tetragonal ClNi₂P [P4̄m2], (001) in-plane biaxial strain of +3%, no out-of-plane cell relaxation; MACE-MPA-0 (machine-learned potential); lowest zone-center optical phonon frequency (negative if imaginary) 88.43 1/cm
hexagonal MoTe₂, (0001) plane strained biaxially by +1%; rev-vdW-DF2; V/N 25.7 Å^3/atom; vs experiment: unstrained MoTe2 (P63/mmc): volume 24.96 Å³/atom (diffraction)
tetragonal Hf₂NbO₈Zr [P4̄m2], (110) plane strained biaxially by -0.5%; PET-OMAD-S (machine-learned potential); strain energy 0.712 meV/atom; mean in-plane stress (negative in compression) -2.142 GPa
SiC [P3m1], -1.5% biaxial strain in the (10-10) plane; PBE; CBM effective mass 0.35 m_0; vs experiment: unstrained SiC (α, wurtzite, P63mc): electron mass 0.6 m_e
monoclinic ordered SbP₀.₅As₁.₅Ga [Cm]; PBEsol; density 5.614 g/cm^3; average nearest-neighbor distance ⟨d_NN⟩ 2.507 angstrom; lattice constant a 15.37 angstrom; b 3.987 angstrom; c 6.903 angstrom; angle β between the conventional lattice vectors a and c 116.7 degrees
hexagonal OZn [P6₃mc]; RPBE (remark: doubtful: it includes the strain energy of another functional's geometry); formation energy per atom -1.27 eV atom⁻¹; vs experiment: OZn (zincite, P63mc): formation enthalpy -348.3 kJ/mol, or -1.805 eV/atom (298 K)
orthorhombic ordered NaCl₀.₆Br₀.₄ [Immm]; PET-OMat-S (machine-learned potential) (remark: without LO-TO splitting); highest-frequency Γ mode without LO–TO splitting 204 1/cm
orthorhombic FeNiPdPt [Pmmm], (010) plane strained biaxially by -2.4%; PBE; longest Pd bond length in the first coordination shell 2.732 angstrom; strain perpendicular to the (010) plane 2.660 %
orthorhombic SiTi [Cmmm]; r2SCAN; DOS near E_F (about ±0.2 eV) 0.536 states/eV per atom
ZrPtSe4 [P2/m], at 8 GPa; r2SCAN+D3(BJ); lattice constant a 5.610 angstrom; b 3.687 angstrom; c 5.877 angstrom; density 8.241 g/cm^3; average nearest-neighbor distance ⟨d_NN⟩ 2.545 angstrom; average distance from the Zr site to its 6 nearest neighbors 2.635 angstrom
CoPt2NiAl4 [I4mm], +2% biaxial strain in the (001) plane; PET-OMat-S (machine-learned potential); V/N 13.5 Å^3/atom
rhombohedral ordered BiSbSe₀.₅Te₂.₅ [R3m], (0001) plane strained biaxially by -1.5%; MACE-MPA-0+D3(BJ) (machine-learned potential); strain energy 2.606 meV/atom; mean in-plane stress (negative in compression) -0.891 GPa